{"compound": "pyrite-type PbO2", "method": "r²SCAN", "lattice constant a [Å]": 5.377, "density [g/cm³]": 10.22, "mean distance to the nearest neighbour [Å]": 2.196, "shortest distance from O to its first shell of neighbours [Å]": 2.196, "longest distance from O to its first shell of neighbours [Å]": 2.196, "lab value": "PbO2 (plattnerite, P42/mnm): density = 9.375 g/cm³ (given as specific gravity)"}
{"compound": "Fe8Pt6CoPd", "space_group": "P-1, triclinic", "system": "at 10 GPa", "method": "r²SCAN", "lattice constant a [Å]": 4.445, "lattice constant b [Å]": 7.017, "lattice constant c [Å]": 7.045, "density [g/cm³]": 14.17, "mean distance to the nearest neighbour [Å]": 2.492, "shortest distance from Pt to its first shell of neighbours [Å]": 2.491}
{"compound": "TaS2", "space_group": "R-3m, rhombohedral", "system": "at 6 GPa", "method": "r²SCAN+D3(BJ)", "lattice constant a [Å]": 3.298, "lattice constant c [Å]": 17.15, "density [g/cm³]": 7.556, "mean distance to the nearest neighbour [Å]": 2.443, "shortest distance from Ta to its first shell of neighbours [Å]": 2.443, "longest distance from Ta to its first shell of neighbours [Å]": 2.443, "lab value": "TaS2 (hexagonal) at ambient pressure: density = 6.86 g/cm³ (298 K)"}
{"compound": "Sb2STe2", "space_group": "P2/m, monoclinic", "system": "+1% uniaxial strain along [010]", "method": "HSE06+D3", "lattice constant a [Å]": 7.089, "lattice constant b [Å]": 4.167, "lattice constant c [Å]": 10.33, "density [g/cm³]": 5.880, "mean distance to the nearest neighbour [Å]": 2.796, "shortest distance from Sb to its first shell of neighbours [Å]": 2.608}
{"compound": "C7H12Cl6N6O6", "space_group": "C2, monoclinic", "method": "r²SCAN+D3(BJ)", "remark": "doubtful", "lattice constant a [Å]": 17.31, "lab value": "a = 17.865, b = 8.465, c = 6.117 Å (single crystal, 295 K, single-crystal X-ray diffraction, on the paper's own axes)"}
{"compound": "In4Ga2Sb3As3", "space_group": "P-4m2, tetragonal", "method": "r²SCAN", "lattice constant a [Å]": 4.373, "lattice constant c [Å]": 18.66, "density [g/cm³]": 5.532, "mean distance to the nearest neighbour [Å]": 2.644}
{"compound": "NiSi", "space_group": "Pmmn", "method": "r²SCAN", "lattice constant a [Å]": 2.969, "lattice constant b [Å]": 3.266, "lattice constant c [Å]": 4.668, "density [g/cm³]": 6.368, "mean distance to the nearest neighbour [Å]": 2.333, "shortest distance from Si to its first shell of neighbours [Å]": 2.333, "lab value": "a = 3.027 Å (powder XRD, on the paper's own axes); NiSi (orthorhombic, Pnma): density = 5.92 g/cm³ (theoretical density)"}
{"compound": "Ge3C", "space_group": "Imm2, orthorhombic", "method": "r²SCAN+rVV10", "lattice constant a [Å]": 3.568, "lattice constant b [Å]": 12.01, "lattice constant c [Å]": 6.295, "density [g/cm³]": 5.659, "mean distance to the nearest neighbour [Å]": 2.019}
{"compound": "V3B4", "space_group": "Immm", "system": "at 2 GPa", "method": "r²SCAN", "lattice constant a [Å]": 2.964, "lattice constant b [Å]": 3.021, "lattice constant c [Å]": 13.14, "density [g/cm³]": 5.537, "mean distance to the nearest neighbour [Å]": 1.948, "shortest distance from B to its first shell of neighbours [Å]": 1.722, "lab value": "V3B4 (Immm): a = 2.986, b = 3.03, c = 13.18 Å (diffraction, on the paper's own axes); V3B4 (orthorhombic, Immm) at ambient pressure: density = 5.43 g/cm³ (theoretical density)"}
{"compound": "MgGeO3", "space_group": "R3, rhombohedral", "system": "-2.4% biaxial strain in the (0001) plane", "method": "HSE", "lattice constant a [Å]": 4.856, "lattice constant c [Å]": 26.88, "density [g/cm³]": 5.261, "mean distance to the nearest neighbour [Å]": 1.882, "shortest distance from O to its first shell of neighbours [Å]": 1.840, "longest distance from O to its first shell of neighbours [Å]": 2.130, "lab value": "unstrained MgGeO3 (ilmenite, R-3): density = 4.97 g/cm³"}
{"compound": "Ag2ZnSiSSe3", "space_group": "Cm", "system": "+1.2% biaxial strain in the (001) plane", "method": "r²SCAN", "lattice constant a [Å]": 10.96, "lattice constant b [Å]": 8.339, "lattice constant c [Å]": 8.256, "density [g/cm³]": 5.088, "mean distance to the nearest neighbour [Å]": 2.337, "shortest distance from Se to its first shell of neighbours [Å]": 2.243}
{"compound": "Co4CuNiAl2", "space_group": "Cmmm", "method": "GGA-PBEsol", "lattice constant a [Å]": 5.028, "lattice constant b [Å]": 7.033, "lattice constant c [Å]": 5.015, "density [g/cm³]": 7.715, "mean distance to the nearest neighbour [Å]": 2.482}
{"compound": "TaMn2In", "space_group": "P4/mmm, tetragonal", "system": "no spin", "method": "GGA-PBEsol", "lattice constant a [Å]": 3.096, "lattice constant c [Å]": 6.053, "density [g/cm³]": 11.61, "mean distance to the nearest neighbour [Å]": 2.625}
{"compound": "Co2NiPd", "space_group": "P4/nmm, tetragonal", "method": "GGA-PBEsol", "lattice constant a [Å]": 2.556, "lattice constant c [Å]": 14.12, "density [g/cm³]": 10.19, "mean distance to the nearest neighbour [Å]": 2.461}
{"compound": "HgZn3STe3", "space_group": "R3m, rhombohedral", "system": "-0.75% biaxial strain in the (0001) plane", "method": "r²SCAN", "lattice constant a [Å]": 4.245, "lattice constant c [Å]": 42.40, "density [g/cm³]": 6.111, "mean distance to the nearest neighbour [Å]": 2.555, "shortest distance from Zn to its first shell of neighbours [Å]": 2.323, "longest distance from Zn to its first shell of neighbours [Å]": 2.631}
{"compound": "BaSr2GaO4F", "space_group": "I4/mcm, tetragonal", "method": "HSE", "lattice constant a [Å]": 6.915, "lattice constant c [Å]": 11.44, "density [g/cm³]": 5.649, "mean distance to the nearest neighbour [Å]": 2.186}